r²SCAN+D4 predicts that BiSb3SeTe5 in Cm has a mean atomic volume of 32.8 Å3/atom.
PBEsol predicts that MgSnPBi in I2_12_12_1 has a mean atomic volume of 29.9 Å3/atom.
r²SCAN+SOC gives Ta3In in P4/mmm a mean atomic volume of 18.7 Å3/atom.
When unstrained TiC (Fm-3m) is measured, the volume is 10.13 Å³/atom (diffraction). MS-B86bl gives rock-salt TiC (uniaxial strain ∥ [110]: +0.5%) a mean atomic volume of 10.2 Å3/atom.
HSE06 gives Mn2BiS in R-3m a mean atomic volume of 21.5 Å3/atom.
r2SCAN gives Zr3Nb3SiAs2 in P-62m a mean atomic volume of 18.2 Å3/atom.
BLYP gives SrYB2O6 in R-3 a mean atomic volume of 14.0 Å3/atom.
PET-OMat-S (machine-learned potential) predicts that CoPdGe4 in R-3m (biaxial ε∥ = -3%, (0001) plane) has a mean atomic volume of 16.4 Å3/atom.
r2SCAN gives ordered In0.25Ga0.25Al0.5N in Pmm2 a mean atomic volume of 11.8 Å3/atom.
mBEEF gives SrHfP2 in R-3m a mean atomic volume of 22.7 Å3/atom.
PBEsol predicts that ordered InPSTe1.5Se1.5 in P1 has a mean atomic volume of 29.0 Å3/atom.
rev-vdW-DF2 predicts that Li2CuSb in F-43m has a mean atomic volume of 16.1 Å3/atom.
HSE06 gives RbSnH in P2_1/m a mean atomic volume of 31.0 Å3/atom.
Experiment gives Sn (Fd-3m) a volume of 34.19 Å³/atom (diffraction). TM gives α-Sn a mean atomic volume of 34.3 Å3/atom.
HSE06 predicts that Hf4RuAl in I422 has a mean atomic volume of 19.7 Å3/atom.
MACE-MPA-0 (machine-learned potential) gives Na2YAgIBr5 in P1 a mean atomic volume of 35.0 Å3/atom.
N12 predicts that ordered Ta1.5Nb2.5Au in Amm2 (at a pressure of 8 GPa) has a mean atomic volume of 16.8 Å3/atom.
AM05 gives ZrRuIr6 in P4/mmm a mean atomic volume of 14.5 Å3/atom.
HSE06 gives L21 Co2MnGa (uniaxial strain ∥ [110]: +0.8%) (remark: doubtful) a mean atomic volume of 13.6 Å3/atom.
In experiments on unstrained AgInO2 (R-3m), the volume is 14.63 Å³/atom (diffraction). PBEsol predicts that delafossite AgInO2 (biaxial ε∥ = -1.6%, (11-20) plane) has a mean atomic volume of 14.4 Å3/atom.
As measured, CdSiO3 (P21/c) has a volume of 12.62 Å³/atom (293 K, diffraction). MACE-MPA-0 (machine-learned potential) gives CdSiO3 in Ibam a mean atomic volume of 14.5 Å3/atom.
MS-B86bl predicts that ZrNi2P2 in I4/mmm (+0.5% biaxial strain in the (100) plane) has a mean atomic volume of 13.0 Å3/atom.
AM05 gives BeAg2GeSe4 in I-4 a mean atomic volume of 22.6 Å3/atom.
PBEsol gives AlGa2PAs2 in I-4m2 (uniaxial strain ∥ [100]: +2%) a mean atomic volume of 22.1 Å3/atom.
CHGNet 0.3.0 (machine-learned potential) gives Hf3BN2 in Immm a mean atomic volume of 12.4 Å3/atom.
r²SCAN+SOC predicts that BaZn in Cmcm has a mean atomic volume of 34.8 Å3/atom.
PET-OMat-S+D3(BJ) (machine-learned potential) gives ordered Sc0.25Al0.75N in Amm2 a mean atomic volume of 11.8 Å3/atom.
PET-OMAD-S (machine-learned potential) predicts that zinc-blende GaSb (at a pressure of 1 GPa) has a mean atomic volume of 28.0 Å3/atom.
AM05 predicts that LaCoAl5 in P4/mmm (at a pressure of 1.5 GPa) has a mean atomic volume of 17.8 Å3/atom.
r²SCAN+rVV10 gives ordered Zr2Ge0.5Si0.5 in I422 (biaxial ε∥ = -1.5%, (100) plane) a mean atomic volume of 19.2 Å3/atom.
r2SCAN gives Ti2TaMo3 in Cmmm (uniaxial strain ∥ [100]: +1%) a mean atomic volume of 16.1 Å3/atom.
vdW-DF3-opt1 gives La3As2S in Immm a mean atomic volume of 27.5 Å3/atom.